First-principles data

formula	symmetry	case	method	remark	result	measured
CrGa	P2_1, no. 4	-	DFT-PBEsol	doubtful: it relaxed to a cell whose proportions differ from the given one's by over 8%	volume 13.1 Å³ per atom	CrGa (R-3m): volume = 13.78 Å³/atom (diffraction)
LiMgLa2Ir2Si4	C222	-	DFT (r2SCAN)	-	volume 18.3 Å³ per atom	-
PbZrTi2O7	P21/m	-	MACE-MPA-0 (machine-learned potential)	-	volume 13.5 Å³ per atom	-
AsIn6N4P	P3m1, no. 156	under 4 GPa	DFT (r2SCAN)	-	lattice constant a 3.692 Å; lattice constant c 18.58 Å; density 6.441 g/cm³; mean distance to the nearest neighbour 2.213 Å; shortest distance from N to its first shell of neighbours 2.134 Å; longest distance from N to its first shell of neighbours 2.216 Å	-